Simulation summary

crystal & space group & system & method & remark & result & experimental value \\
\hline
CoPt & Pm3̄m, No. 221 & - & PET-OMat-S (machine-learned potential) & - & mean atomic volume 13.6 Å^3/atom & CoPt (P4/mmm): volume 13.34 Å³/atom (diffraction) \\
K₃Li₃PAs & R3m, No. 160 & - & PET-MAD-S 1.6 (machine-learned potential) & - & mean atomic volume 27.4 Å^3/atom & - \\
InGaSeTe & Fmmm, No. 69 & - & PBE & - & min. optical phonon freq. at Γ (imag. as negative) -31.69 cm⁻¹ & - \\
In₃GaSe₃S & P3m1, No. 156 & at 8 GPa & LDA & - & conduction-band effective mass 0.29 mₑ & - \\
TiSnTe₄ & P2/m, No. 10 & - & r2SCAN+D3(BJ)-ATM & - & bulk modulus 28 GPa & - \\
GeSSe & P3m1, No. 156 & - & PBE+D3 & - & mean atomic volume 21.6 Å^3/atom & - \\
InGaN₂ & P3m1, No. 156 & +2% biaxial strain in the (0001) plane, other dimensions held & SevenNet-l3i5 (machine-learned potential) & without LO-TO splitting & maximum zone-center phonon frequency (no LO-TO splitting) 589 cm⁻¹ & - \\
Zn2SSe & P3m1 & +1.5% biaxial strain in the (0001) plane & Stillinger-Weber (force field) & - & mean atomic volume 21.8 Å^3/atom & - \\
GePbC & P3m1, No. 156 & - & PBEsol & - & mean density of states in a window of roughly ±0.2 eV centred on EF 0.321 states/eV per atom & - \\
AlPN₂ & P3m1, No. 156 & - & PBE+D3(BJ) & - & mean atomic volume 12.8 Å^3/atom & - \\
TaNbN₂ & P6̄m2, No. 187 & +5.4% shear strain between [1-100] and [0001] & PBEsol & - & average nearest-neighbor distance 2.145 Å; shortest center-to-vertex distance in the Ta coordination polyhedron 2.140 Å; longest Ta–X distance (X = first-shell neighbor) 2.251 Å & - \\
MgCoTi₂O₆ & R3, No. 146 & +3.6% uniaxial strain along [1-100] & PET-OMat-S (machine-learned potential) & - & mean atomic volume 10.7 Å^3/atom & - \\
InAlGa₂P₄ & Cm, No. 8 & - & MACE-MPA-0 (machine-learned potential) & - & mean atomic volume 22.3 Å^3/atom & - \\
GeSc₂SeTe₃ & R3m, No. 160 & - & PET-MAD-S 1.6 (machine-learned potential) & doubtful: it includes the strain energy of another functional's geometry & ΔHf -1.10 eV per atom & - \\
ThCr2Si2-type PrCo₂Si₂ & - & +1.6% biaxial strain in the (001) plane & PBE & - & cell parameter a 4.012 Å; average nearest-neighbor distance 2.469 Å; shortest center-to-vertex distance in the Si coordination polyhedron 2.306 Å; longest Si–X distance (X = first-shell neighbor) 2.306 Å & - \\
Mo₂Se₃Te & P3m1, No. 156 & - & GW (G0W0 from PBE) & doubtful & theoretical lowest direct band-gap energy E_dir 1.575 eV & Mo2Se3Te (alloy, P63/mmc): optical gap 1.42 eV (1 layer, photoluminescence peak) \\
SrCuOS & Pm, No. 6 & -1% uniaxial strain along [100] & LDA & - & mean atomic volume 16.7 Å^3/atom & - \\
CdSnO₂ & P4/nmm, No. 129 & - & rVV10 & - & ΔHf -1.17 eV per atom & - \\
ScTaO4 & Cmmm & - & r2SCAN & - & harmonic average of the effective mass of holes over crystal directions 2.082 mₑ & - \\
MnCo7 & P4/mmm & - & vdW-DF-C09 & doubtful: it includes the strain energy of another functional's geometry & ΔHf 0.06 eV per atom & - \\
chromium ditelluride (CrTe₂) & Pa3̄, No. 205 & spins ferromagnetic & LAK & - & magnetic moment 1.33 μ_B/atom & CrTe2 (P-3m1): saturation moment per atom 0.7 μB (magnetisation) \\
SnGeC₁₄ & P4̄m2, No. 115 & -1% biaxial strain in the (001) plane & PBE & - & strain energy Es 3.224 meV/atom; average of the two in-plane principal stresses (tension taken as positive) -6.809 GPa & - \\
GaAlB₂N₄ & P3m1, No. 156 & - & PBE+D3(BJ) & - & cell parameter a 2.612 Å; c-axis length 13.75 Å; D_calc 3.566 g/cm3; average nearest-neighbor distance 1.749 Å; shortest center-to-vertex distance in the N coordination polyhedron 1.508 Å; longest N–X distance (X = first-shell neighbor) 2.104 Å & - \\
TiSF₂ & P4/mmm, No. 123 & - & WC & - & mean atomic volume 17.4 Å^3/atom & - \\
HfSn₂S₆ & C2/m, No. 12 & - & rev-vdW-DF2 & - & theoretical energy band gap 0.26 eV & - \\
GeSi2 & P3m1 & - & r2SCAN & - & theoretical energy band gap 0.71 eV & - \\
CuZr & Pm3̄m, No. 221 & -3% biaxial strain in the (111) plane & EAM (force field) & - & strain energy Es 25.82 meV/atom; average of the two in-plane principal stresses (tension taken as positive) -8.687 GPa & - \\
Mg₂ZrSiO₆ & Pmm2, No. 25 & on the lattice of Mg2ZrTiO6 & PBEsol & - & average nearest-neighbor distance 1.854 Å; avg. NN distance at the Si site (5 neighbors) 1.816 Å & - \\
silicon (Si) & Ia3̄, No. 206 & - & SCC-DFTB (tight binding) & - & mean atomic volume 18.5 Å^3/atom & volume 18.26 Å³/atom (diffraction) \\
h-boron nitride & P6₃/mmc, No. 194 & +3% uniaxial strain along [0001], other dimensions held & non-SCC DFTB+LJ (tight binding) & doubtful & harmonic average of the effective mass of holes over crystal directions 0.945 mₑ & - \\
Ga4C & P-43m & at 2 GPa & r2SCAN & - & cell parameter a 4.258 Å; D_calc 6.256 g/cm3; average nearest-neighbor distance 2.033 Å; shortest center-to-vertex distance in the Ga coordination polyhedron 2.033 Å; longest Ga–X distance (X = first-shell neighbor) 2.033 Å; relative volume variation -2.627 % & - \\
Sc2AlN3 & P-3m1 & - & PET-OMAD-S (machine-learned potential) & - & mean atomic volume 12.1 Å^3/atom & - \\